Computed values

Within hybrid DFT (HSE06), rhombohedral CdCN2 in R-3m is found to have a cell volume per atom of 13.3 Å3/atom. In experiments on it, the volume is 13.10 Å³/atom (diffraction).

tetragonal RbAuTe2 in P4/mbm was studied in DFT (r2SCAN), where its cell volume per atom equals 36.4 Å3/atom.

rhombohedral CaFe2O4 in R-3 was studied in r2SCAN+U, where its cell volume per atom equals 14.9 Å3/atom.

hexagonal Sb2O3 in P6_3 was studied in DFT-PBE, where its cell volume per atom equals 28.2 Å3/atom. Experiment gives Sb2O3 (Fd-3m) a volume of 17.10 Å³/atom (diffraction).

Within r2SCAN+rVV10, tetragonal RePN4 in I-4 is found to have a cell volume per atom of 18.1 Å3/atom.

orthorhombic Nd2ZnO4 in Pmm2 was studied in DFT (r2SCAN), where its cell volume per atom equals 14.2 Å3/atom.

Within DFT-PBE, L12 VPd3 is found to have a cell volume per atom of 14.8 Å3/atom. Experimentally, VPd3 (I4/mmm) has a volume of 14.34 Å³/atom (diffraction).

Within DFT (r2SCAN), monoclinic AcSiO2N in P2_1 is found to have a cell volume per atom of 15.0 Å3/atom.

Within r2SCAN+rVV10, orthorhombic Tl2HgI4 in Ama2 is found to have a cell volume per atom of 39.3 Å3/atom.

Within hybrid DFT (HSE06), tetragonal Cs2HgF4 in I4/mmm is found to have a cell volume per atom of 22.9 Å3/atom.

Within DFT-PBE, K2NaAlP2 in Ibam is found to have a cell volume per atom of 25.8 Å3/atom.

LaLuSe3 in Cmcm was studied in vdW-DF3-opt2, where its cell volume per atom equals 26.2 Å3/atom.